According to PBE, La2Rh3Ni2C4 (space group Fmmm) has a volume of 13.2 Å³/atom. At the BLYP level, Ni2PtIrSi4 (space group Pm) shows a volume of 14.6 Å³/atom. At the MEAM (force field) level, Co3Mn (space group Pmmm) shows a volume of 11.2 Å³/atom. According to PET-MAD-S 1.6 (machine-learned potential), Al7NiPt2Ru4 (space group P4mm) has a volume of 13.3 Å³/atom. According to r²SCAN+D3(BJ), zirconium tetrabromide (space group P2/c) (-1.5% (001) biaxial strain) has a volume of 31.8 Å³/atom. At the PBEsol level, TaGa (space group P63/mmc) shows a volume of 21.5 Å³/atom. According to MACE-MPA-0 (machine-learned potential), SnPbSTe (space group Pmm2) (+3% (001) biaxial strain) has a volume of 33.0 Å³/atom. At the PBEsol level, Mg2CdZn2O5 (space group R3m) shows a volume of 12.6 Å³/atom. At the PBEsol level, Sn5Na (space group P-421m) shows a volume of 28.9 Å³/atom. According to r2SCAN, Ta2NbVSi2 (space group Amm2) (at 6 GPa) has a volume of 15.1 Å³/atom. At the PET-MAD-S 1.6 (machine-learned potential) level, ZnGePSb (space group Pmm2) shows a volume of 24.0 Å³/atom. At the MACE-MPA-0+D3(BJ) (machine-learned potential) level, wurtzite cadmium(II) sulfide (space group P63mc) shows a volume of 25.3 Å³/atom. Experiment gives CdS (P63mc) a volume of 25.12 Å³/atom (diffraction). At the PBEsol level, ilmenite cadmium titanium oxide (space group R-3) (+1% (0001) biaxial strain) shows a volume of 11.9 Å³/atom. Measurements on unstrained CdTiO3 (R-3) find a volume of 11.85 Å³/atom (diffraction). According to PBE, TiZrBa2O6 (space group P4mm) has a volume of 14.2 Å³/atom. At the PBEsol+D3(BJ) level, cadmium telluride shows a volume of 33.2 Å³/atom. As measured, it has a volume of 34.01 Å³/atom (diffraction). At the PBE level, ZrAl2SrO6 (space group Imm2) (at 6 GPa) shows a volume of 10.3 Å³/atom. At the LDA level, ordered Mg0.5Zn0.5O (space group P3m1) (+2% (0001) biaxial strain) shows a volume of 11.6 Å³/atom. According to r2SCAN, cubic caesium cadmium bromide has a volume of 34.2 Å³/atom. In experiments on it, the volume is 30.28 Å³/atom (diffraction). At the PBEsol level, VTa2C3 (space group I4/mmm) (+1.5% (001) biaxial strain) shows a volume of 10.6 Å³/atom. According to PBE+D4, 4H-SiC (space group P63mc) (at 9 GPa) has a volume of 9.9 Å³/atom. Experiment gives SiC (R3m) at ambient pressure a volume of 10.33 Å³/atom (diffraction). According to MACE-MPA-0 (machine-learned potential), Hf2GeSiO8 (space group P3m1) has a volume of 24.2 Å³/atom. According to PET-OMat-S (machine-learned potential), SrPtAs (space group P63/mmc) (-2.4% uniaxial strain along [1-100]) has a volume of 24.1 Å³/atom. According to r2SCAN, ordered Hf0.75Zr0.25O2 (space group P-42m) (-2% [001] uniaxial strain) has a volume of 11.0 Å³/atom. According to PBEsol+D3, Ga2In2SSe3 (space group P3m1) (-2% [11-20] uniaxial strain) has a volume of 25.5 Å³/atom.